Calculated properties

Q: What does DFT-PBEsol give for PtHgIn (P42/mmc)?
A: The energy of formation is -0.22 eV per atom.

Task: estimate the DFT-PBEsol result for TiMoN2 (C2/m).
Answer: lattice constant a 9.812 Å, lattice constant b 5.657 Å and lattice constant c 5.537 Å

Task: estimate the DFT-PBEsol result for a Nb_Sc center in SrScB4C4 (P4/m, #83) (1 in every 4 substituted).
Answer: substitution energy 2.07 eV

Q: What does DFT (LDA) give for α-gallium oxide(0001) surface (R-3c, #167) (film 9.0 angstroms in thickness)?
A: The ionization potential is 7.25 eV.

Task: estimate the DFT (LDA) result for a Sb_Si center (site 2 of 2) in ordered Ge0.5Si2.5N4 (I-4, #82) (1 in every 10 substituted).
Answer: substitution energy 5.64 eV

Q: What does DFT-PBE give for a neutral V_Al center (next to 10 Al and 2 Cu) in CuAl6 (C2/m, #12) (supercell of 28 atoms)?
A: The density of states within about 0.4 eV of the Fermi level is 0.389 states/eV per atom.

Task: estimate the PBE+D3(BJ) result for a Bi_Ge center in ordered ZnSi0.5Ge0.5As2 (I-4, #82) (1 in every 4 substituted) (remark: doubtful).
Answer: net spin moment of the cell 0.000 μB and largest spin moment on one atom 0.000 μB

Q: What does HSE06@PBE give for ordered Ga0.5Al1.5S3(010) surface (Cm, #8) (film 7.2 angstroms in thickness)?
A: The calculated band gap is 2.58 eV.

Task: estimate the DFT-PBE result for ordered In0.25Ga0.25Al0.5P (R3m, #160).
Answer: density 3.392 g/cm³, mean distance to the nearest neighbour 2.399 Å, lattice constant a 3.973 Å, lattice constant c 38.93 Å, mean distance from In to its 4 nearest neighbours 2.521 Å and mean distance from Ga to its 4 nearest neighbours 2.414 Å

Task: estimate the SevenNet-l3i5 (machine-learned potential) result for a neutral V_O center (next to 4 Zn) in MgZn2O3 (I-4m2, #119) ((001) biaxial strain ε = -2.4%, 30-atom cell, relative to the pure elements).
Answer: defect formation energy 3.82 eV

Q: What does SevenNet-0 (machine-learned potential) give for hexagonal LaH3O3?
A: The volume is 10.4 Å³ per atom.

Q: What does WC give for CrB-type tantalum monoboride (remark: doubtful: it includes the strain energy of another functional's geometry)?
A: The energy of formation is -0.85 eV per atom.

Q: What does DFT-PBEsol give for V2RuFe(110) surface (P4/mmm, #123) (film 6.2 angstroms in thickness)?
A: The mean distance to the nearest neighbour is 2.433 Å, the distance between the film's outermost nuclei is 4.207 Å and the shortest distance between two atoms is 2.287 Å.

Task: estimate the DFT-PBEsol result for LaCu2 (P6/mmm).
Answer: volume 19.7 Å³ per atom
Experiment gives it a volume of 20.76 Å³/atom (diffraction).

Q: What does DFT-PBEsol give for a neutral Al interstitial in CuAu-ordered AlInAs2 (P-4m2) (under +2.4% of biaxial strain in the (001) plane (on the ordered crystal's own axes), 32-atom cell)?
A: The largest shift of a host atom is 0.121 Å.

Task: estimate the DFT-PBE result for the (11-20) surface of PtSeTe (P3m1) (3.9 Å film).
Answer: calculated band gap 0.53 eV